DFT results

CrBr$_{3}$ (R$\bar{3}$, no. 148) by LDA => highest spin magnetic moment among all atomic sites 2.775 μ_B; vs experiment: ordered moment 2.83 μB (rhombohedral BiI3 type, for Cr, polarized neutron diffraction)
Ga2AlPAs2 (Cm), (010) surface, 4.0 Å film by r²SCAN => E$_{vac}$ − E$_{VBM}$ 5.74 eV
AlSb(110) slab (F$\bar{4}$3m, no. 216), 8.7 Å thick film by RPBE (remark: doubtful: it includes the strain energy of another functional's geometry) => specific surface energy 0.45 J/m²
NbHfN$_{2}$ (P$\bar{3}$m1, no. 164), neutral V$_\text{N}$ (next to 6 Hf), 32-atom cell, μ$_{i}$ = μ$_{i}$(pure element) by LDA => formation energy E$_{f}$ 4.38 eV
CuScP$_{2}$(100) slab (P4/nmm, no. 129), 5.4 Å thick film by MACE-MPA-0 (machine-learned potential) => specific surface energy 1.37 J/m²
GeSb$_{2}$Te$_{4}$ (R3m, no. 160) by SCAN => calculated largest energy gap near the Fermi level 0.209 eV, calculated HOMO-LUMO gap 0.209 eV
NbScC$_{2}$(11$\bar{2}$0) slab (R$\bar{3}$m, no. 166), 8.0 Å thick film by GGA-PBE => calculated energy band gap 0.00 eV
TiGeSi (Fdd2) by LDA => average DOS within approximately ±0.2 eV of the Fermi level 0.361 states/eV per atom
tetragonal scheelite BiVO4 (I41/a), (001) surface, 5.8 Å film by r²SCAN => average nearest-neighbor distance 1.816 Å, slab thickness between the outermost nuclei 4.566 Å, shortest interatomic distance d$_{min}$ 1.657 Å
Ni3In2Bi2 (C2/m), (001) surface, 10.4 Å film by GGA-PBE => vacuum work function 4.17 eV
Ta$_{2}$K$_{4}$Sb$_{2}$O$_{11}$N (Amm2, no. 38), two solute atoms near each other by LDA (remark: doubtful: it includes the strain energy of another functional's geometry) => binding energy E$_{b}$ of the defect pair (negative for attraction) -0.514 eV
ordered Cd$_{0.5}$Zn$_{0.5}$S$_{0.5}$Se$_{0.5}$ (P3m1, no. 156) by GGA-PBEsol (remark: doubtful: it includes the strain energy of another functional's geometry) => ΔE$_{f}$ -0.60 eV atom⁻¹
ordered SnS$_{0.5}$Se$_{1.5}$ (Cm, no. 8) by LDA (remark: doubtful: it includes the strain energy of another functional's geometry) => ΔE$_{f}$ -0.37 eV atom⁻¹
ordered Ge$_{0.5}$Si$_{0.5}$P(010) slab (Cm, no. 8), 6.9 Å thick film by PET-MAD-S 1.6 (machine-learned potential) => specific surface energy 0.45 J/m²
Cu$_{4}$NaSb$_{2}$(11$\bar{2}$0) slab (R$\bar{3}$m, no. 166), 10.7 Å thick film by r²SCAN => average DOS within approximately ±0.2 eV of the Fermi level 0.394 states/eV per atom
GeSb$_{2}$Se$_{4}$ (R3m, no. 160) by LDA => ΔE$_{f}$ -0.26 eV atom⁻¹
rhombohedral Sb (R$\bar{3}$m, no. 166), Bi$_\text{Sb}$, 1/32 substitution by GGA-PBEsol => substitution energy 0.04 eV
NiPdGeSi(100) slab (Pmn2$_{1}$, no. 31), 7.0 Å thick film by GGA-PBE => vacuum work function 4.53 eV
CSi$_{7}$(010) slab (Cm, no. 8), 7.3 Å thick film by GGA-PBEsol => average nearest-neighbor distance 2.094 Å, slab thickness between the outermost nuclei 6.655 Å, shortest interatomic distance d$_{min}$ 1.805 Å
CoLiF$_{4}$(010) slab (P2$_{1}$/c, no. 14), 9.6 Å thick film by r2SCAN+rVV10 (remark: not the ground state; doubtful: it includes the strain energy of another functional's geometry) => specific surface energy 0.68 J/m²
wurtzite AlAs, neutral V$_\text{Al}$, supercell of 72 atoms by GGA-PBEsol => average outward breathing displacement of the defect's nearest neighbours -0.218 Å, max. displacement of host atoms 0.318 Å
Ti$_{2}$EuSrO$_{6}$ (Fm$\bar{3}$m, no. 225) by SevenNet-l3i5 (machine-learned potential) => θ$_{D}$ from elastic constants 584.8 K
W4MoN5 (P-6m2), B substituting for N (site 1 of 3), 1 in 20 by optB88-vdW (remark: doubtful: it includes the strain energy of another functional's geometry) => substitution energy -0.74 eV
Al$_{3}$ScC$_{3}$ (P6$_{3}$/mmc, no. 194), Si$_\text{Al}$ (4-fold site), 1/18 substitution by GGA-PBEsol => substitution energy 0.17 eV